Calculated properties

* L12 Pt3Pb (Pm-3m): PBEsol average volume per atom 16.8 Å³ per atom; vs measured: volume 16.71 Å³/atom (diffraction)
* tetragonal Fe3Co3Ga2C (P4mm), -0.5% biaxial strain parallel to (001): PBE density of electronic states g(E) within roughly 0.2 eV on either side of the Fermi level 0.683 states/eV per atom, spin polarization ratio near the Fermi energy -59.95 %, highest spin moment of any atom 2.445 μ_B
* HfZrSeS3O2, two-dimensional crystal, under an in-plane biaxial strain of -2%: LDA (remark: doubtful) electron affinity 4.48 eV
* rhombohedral ordered Ge0.125Si0.875 (R3), -1% biaxial strain parallel to (0001): PBE (remark: doubtful) density of electronic states g(E) within roughly 0.2 eV on either side of the Fermi level 0.111 states/eV per atom
* tetragonal MnCoNi6 (P4/mmm), +0.8% biaxial strain parallel to (001): MEAM (force field) E_strain 0.946 meV/atom, mean in-plane normal stress in the tension-positive convention 1.710 GPa
* monoclinic VPtTe4 (P2/m): LDA density of electronic states g(E) within roughly 0.2 eV on either side of the Fermi level 0.658 states/eV per atom, spin polarization ratio near the Fermi energy 47.79 %, highest spin moment of any atom 1.419 μ_B
* trigonal Sn3Si3CGe5 (P3m1): optB88-vdW formation energy 0.28 eV per atom
* ZrNb2N3 (Immm), +1% biaxial strain in the (001) plane: r2SCAN average volume per atom 11.3 Å³ per atom
* α-tellurium(IV) oxide, -2.4% [110] uniaxial strain: PBE electron effective mass m* 0.72 m_0
* tetragonal ordered RbBr0.5Cl0.5 (P4/mmm): PBE0@PBE calculated minimum direct band gap 6.447 eV
* tetragonal RhCu2Al6 (I4/mmm), at p = 3 GPa: PW91 average volume per atom 16.2 Å³ per atom
* orthorhombic Ti2CN (Pmmn), -0.8% [010] uniaxial strain: GFN1-xTB (tight binding) E_strain 0.540 meV/atom, stress along the uniaxial loading direction (positive for tension) -2.635 GPa
* monoclinic BiTaCl8 (P2): PET-OMat-S+D3(BJ) (machine-learned potential) bulk modulus K 10 GPa
* orthorhombic ZnBi (Pbca), +1.6% biaxial strain parallel to (001): SevenNet-l3i5 (machine-learned potential) average volume per atom 28.7 Å³ per atom; vs measured: unstrained ZnBi (P63mc): volume 33.44 Å³/atom (diffraction)
* monoclinic CoCu3Al8 (C2): PBEsol minimum first-shell coordination distance d_min of Al 2.455 angstrom, maximum distance from Al to its first-shell neighbors 3.164 angstrom
* tetragonal CoAgCuAl (I-4m2), -1% biaxial strain parallel to (001): PET-OMat-S (machine-learned potential) average volume per atom 13.5 Å³ per atom
* MnFePt2 (Pmmm): PBEsol (remark: doubtful: it includes the strain energy of another functional's geometry) formation energy -0.29 eV per atom
* Al2NP (R3m), +1.2% biaxial strain in the (0001) plane: LDA average volume per atom 14.9 Å³ per atom
* hexagonal ordered W0.125Mo0.875N (P-6m2): PBE lattice parameter a 2.859 angstrom, lattice parameter c 22.83 angstrom, volumetric mass density 9.941 g/cm³, average distance from each atom to its closest neighbor 2.161 angstrom, minimum first-shell coordination distance d_min of W 2.138 angstrom, maximum distance from W to its first-shell neighbors 2.138 angstrom
* Pb4Sn2P2O13 (Imm2): MACE-MPA-0 (machine-learned potential) formation energy -1.62 eV per atom
* gamma titanium monoaluminide: PBE volumetric mass density 3.830 g/cm³, average distance from each atom to its closest neighbor 2.821 angstrom, lattice parameter a 2.821 angstrom, lattice parameter c 4.077 angstrom, ⟨d⟩ from the Ti site to its 12 NNs 2.842 angstrom; vs measured: TiAl (L1_0, P4/mmm): density 3.89 g/cm³; TiAl (tetragonal P4/mmm): a = 2.826, c = 4.074 Å (phase in multiphase Dy-doped Ti-Al alloy, XRD Rietveld refinement)
* tetragonal ordered PbS0.5Se0.5 (P4/nmm): r2SCAN lattice parameter a 4.298 angstrom, lattice parameter c 12.18 angstrom, volumetric mass density 7.758 g/cm³, average distance from each atom to its closest neighbor 2.992 angstrom, minimum first-shell coordination distance d_min of S 2.959 angstrom, maximum distance from S to its first-shell neighbors 3.039 angstrom
* rhombohedral ordered Sn0.5Ge0.5Se (R-3m), -0.75% [1-100] uniaxial strain: r2SCAN calculated E_g 0.00 eV
* cubic Fe2ZrO4 (Fd-3m): PBE net magnetic moment μ 1.14 μ_B/atom